DFT-PBE run on wurtzite cadmium sulfide finished: volume = 26 Å³/atom; vs expt.: volume = 25.12 Å³/atom (diffraction)